Calculated properties

* Cu2ScGaO4 (space group P-3m1): GGA-PBEsol cell volume per atom 11.8 Å3/atom
* orthorhombic HfWO4 (space group #31), ε_biax = +2.4% in the (001) plane: GGA-PBE cell volume per atom 12.4 Å3/atom
* Sr2SO (space group P4/mmm): GGA-PBE cell volume per atom 23.3 Å3/atom
* W4SSe7 (space group Cm), -1.5% uniaxial strain along [100]: GFN1-xTB (tight binding) cell volume per atom 18.4 Å3/atom
* Nb4CN3 (space group Cmmm): r²SCAN cell volume per atom 10.9 Å3/atom
* cubic TlCl (space group #225), under uniaxial strain of +0.75% in the [001] direction: PET-OMAD-S (machine-learned potential) cell volume per atom 31.9 Å3/atom; vs expt.: unstrained TlCl (Pm-3m): volume = 29.68 Å³/atom (diffraction)
* Fe2SSe (space group P4mm): LDA cell volume per atom 15.7 Å3/atom
* rhombohedral ScIn3B3 (space group #160): GGA-PBEsol cell volume per atom 20.3 Å3/atom
* trigonal MgZnO2 (space group #156), ε_biax = +1.5% in the (0001) plane: LDA cell volume per atom 11.6 Å3/atom
* rock-salt CdS (space group Fm-3m): GGA-PBEsol cell volume per atom 19.7 Å3/atom; vs expt.: CdS (F-43m): volume = 24.81 Å³/atom (diffraction)
* orthorhombic CoNiSi2 (space group #26): GGA-PBEsol cell volume per atom 11.6 Å3/atom
* trigonal YInAlN3 (space group #164), P-3m1 chemical order, 0% hetero-pairs: GGA-PBE cell volume per atom 12.1 Å3/atom
* Si2SeCTe5 (space group P3m1): rev-vdW-DF2 cell volume per atom 24.6 Å3/atom
* trigonal TaW2Mo3C6 (space group #156), ε_biax = -0.75% in the (0001) plane: PET-MAD-S 1.6 (machine-learned potential) cell volume per atom 10.5 Å3/atom
* monoclinic HfTi3O8 (space group #12), under uniaxial strain of -3% in the [010] direction: GFN1-xTB (tight binding) cell volume per atom 9.6 Å3/atom
* orthorhombic Li2Mn3C2 (space group #55): GGA-PBE cell volume per atom 9.1 Å3/atom
* rhombohedral RuCoNi2Si8 (space group #166), ε_biax = +1.2% in the (11-20) plane: MACE-MPA-0 (machine-learned potential) cell volume per atom 13.8 Å3/atom
* CaSi2 (space group Fm-3m): LDA cell volume per atom 22.3 Å3/atom; vs expt.: CaSi2 (P-3m1): volume = 22.25 Å³/atom (diffraction)
* tetragonal MnFe2Ni2 (space group #123), under uniaxial strain of -1.5% in the [001] direction: MEAM (force field) cell volume per atom 11.6 Å3/atom
* TaN (space group P63/mmc): r²SCAN cell volume per atom 10.7 Å3/atom; vs expt.: volume = 9.89 Å³/atom (diffraction)
* orthorhombic Na6SbPTe8 (space group #38): PET-OMat-S (machine-learned potential) cell volume per atom 31.5 Å3/atom
* Hf4S2Se3Te3 (space group P3m1), -2% uniaxial strain along [1-100]: PBE+D3(BJ) cell volume per atom 24.9 Å3/atom
* monoclinic PbSiCl6 (space group #5): MACE-MPA-0+D3(BJ) (machine-learned potential) cell volume per atom 29.1 Å3/atom
* cubic NiSi2 (space group #225): PET-MAD-S 1.6 (machine-learned potential) cell volume per atom 12.9 Å3/atom; vs expt.: volume = 13.17 Å³/atom (diffraction)